First-principles data

| Crystal | Space group | Method | Volume [Å^3/atom] | observed |
|---|---|---|---|---|
| antifluorite rubidium telluride | - | r2SCAN+rVV10 | 51 | - |
| Hg2SnSe4 | I-4 | r2SCAN+rVV10 | 28 | volume = 27.55 Å³/atom (diffraction) |